CeGeOs [P4/nmm] by DFT (r2SCAN) => maximum local magnetic moment 0.75 μB, Js 0.00 T, abs((N_↑ − N_↓)/(N_↑ + N_↓)) at EF 0.0 %, energy gain of the FM state over the most stable alternative spin configuration -4 meV per magnetic atom
F4KU [Pnma] by DFT (r2SCAN) (remark: the magnetic order is undecided) => maximum local magnetic moment 2.48 μB, Js 0.00 T, energy gain of the FM state over the most stable alternative spin configuration -1 meV per magnetic atom
CoFeGaO4 [Imma] by r2SCAN+U => maximum local magnetic moment 4.01 μB, Js 0.00 T, energy gain of the FM state over the most stable alternative spin configuration -1 meV per magnetic atom; vs experimental value: CoFeGaO4 (spinel, Fd-3m): saturation moment per atom 0.55 μB (slowly cooled)
FeLiS2 [P3m1] by DFT (r2SCAN) => maximum local magnetic moment 3.47 μB, Js 0.00 T, energy gain of the FM state over the most stable alternative spin configuration -242.3 meV per magnetic atom
O6RuV2 [P42/mnm] by DFT (r2SCAN) => maximum local magnetic moment 0.78 μB, Js 0.00 T, abs((N_↑ − N_↓)/(N_↑ + N_↓)) at EF 100 %
AgAs3Mn2Sr2 [P3m1] by DFT (r2SCAN) => maximum local magnetic moment 4.11 μB, Js 0.00 T, abs((N_↑ − N_↓)/(N_↑ + N_↓)) at EF 59 %, energy gain of the FM state over the most stable alternative spin configuration -270 meV per magnetic atom
TlAlCrF7 [Cmcm] by r2SCAN+rVV10 => maximum local magnetic moment 2.34 μB, Js 0.00 T, energy gain of the FM state over the most stable alternative spin configuration -26.6 meV per magnetic atom
CoCs3O5 [Ima2] by r2SCAN+U => maximum local magnetic moment 2.83 μB, Js 0.00 T, energy gain of the FM state over the most stable alternative spin configuration -266 meV per magnetic atom
MgTiSeCl3 [P-3m1] by r2SCAN+U+rVV10 (remark: the magnetic order is undecided) => maximum local magnetic moment 1.51 μB, Js 0.00 T
PSc2Y7 [R-3m] by DFT (r2SCAN) => maximum local magnetic moment 0.56 μB, Js 0.00 T, abs((N_↑ − N_↓)/(N_↑ + N_↓)) at EF 0.0 %, energy gain of the FM state over the most stable alternative spin configuration -10 meV per magnetic atom
inverse Heusler CoFe2Ti by DFT (r2SCAN) => maximum local magnetic moment 2.91 μB, Js 1.20 T, abs((N_↑ − N_↓)/(N_↑ + N_↓)) at EF 22 %, energy gain of the FM state over the most stable alternative spin configuration 145 meV per magnetic atom
MnCl3 (manganese(III) chloride) [C2/m] by r2SCAN+U+rVV10 => maximum local magnetic moment 3.73 μB, Js 0.00 T, energy gain of the FM state over the most stable alternative spin configuration -19 meV per magnetic atom
Cu3Co2O8 [R3m] by DFT (r2SCAN) => maximum local magnetic moment 2.71 μB, Js 0.09 T, abs((N_↑ − N_↓)/(N_↑ + N_↓)) at EF 85 %, energy gain of the FM state over the most stable alternative spin configuration -128 meV per magnetic atom
Mn2O6PbTh [Pmc21] by r2SCAN+rVV10 => maximum local magnetic moment 3.38 μB, Js 0.78 T, abs((N_↑ − N_↓)/(N_↑ + N_↓)) at EF 100 %, energy gain of the FM state over the most stable alternative spin configuration 23 meV per magnetic atom
FeF2 [C2/m] by r2SCAN+U => maximum local magnetic moment 3.46 μB, Js 0.43 T, energy gain of the FM state over the most stable alternative spin configuration -21 meV per magnetic atom; vs experimental value: FeF2 (P42/mnm): ordered moment 4 μB (for Fe, 23 K); FeF2 (amorphous): saturation moment per atom 1.3 μB (film, approximate; saturated at high field, below 21 K, magnetization)
AsMn3Sb2 [Cmcm] by DFT (r2SCAN) => maximum local magnetic moment 3.83 μB, Js 1.07 T, abs((N_↑ − N_↓)/(N_↑ + N_↓)) at EF 7 %, energy gain of the FM state over the most stable alternative spin configuration 50 meV per magnetic atom
La3Pb3Y2 [P63/mcm] by DFT (r2SCAN) => maximum local magnetic moment 0.30 μB, Js 0.12 T, abs((N_↑ − N_↓)/(N_↑ + N_↓)) at EF 26 %, energy gain of the FM state over the most stable alternative spin configuration 11 meV per magnetic atom
Fe2W [P63/mmc] by DFT (r2SCAN) => maximum local magnetic moment 2.66 μB, Js 1.56 T, abs((N_↑ − N_↓)/(N_↑ + N_↓)) at EF 10 %, energy gain of the FM state over the most stable alternative spin configuration 43 meV per magnetic atom
Br4CrMn [Fdd2] by r2SCAN+U+rVV10 => maximum local magnetic moment 4.54 μB, Js 0.29 T, energy gain of the FM state over the most stable alternative spin configuration -9 meV per magnetic atom
orthorhombic yttrium manganite by DFT (PBE) => maximum local magnetic moment 3.02 μB, Js 0.00 T, energy gain of the FM state over the most stable alternative spin configuration -40 meV per magnetic atom; vs experimental value: ordered moment 3.89 μB (for Mn, 1.7 K, neutron powder diffraction); YMnO3 (hexagonal, P63cm): saturation moment per atom 0.04 μB (in a saturating field, average per Mn over oxygen-deficient strained film on Al2O3 with coexisting ferromagnetic and antiferromagnetic regions, SQUID magnetometry)
Na5O8V3 [P1] by DFT (r2SCAN) => maximum local magnetic moment 1.33 μB, Js 0.27 T, energy gain of the FM state over the most stable alternative spin configuration 9 meV per magnetic atom
O3-type sodium chromium disulfide by r2SCAN+rVV10 => maximum local magnetic moment 2.81 μB, Js 0.50 T, energy gain of the FM state over the most stable alternative spin configuration -0.1 meV per magnetic atom; vs experimental value: ordered moment 2.48 μB (for Cr, powder neutron diffraction)
MnNaNiO4 [P21/m] by r2SCAN+rVV10 => maximum local magnetic moment 2.47 μB, Js 0.30 T, energy gain of the FM state over the most stable alternative spin configuration -50 meV per magnetic atom
CuLiMn2P2 [P4222] by DFT (r2SCAN) => maximum local magnetic moment 3.79 μB, Js 0.00 T, energy gain of the FM state over the most stable alternative spin configuration -438 meV per magnetic atom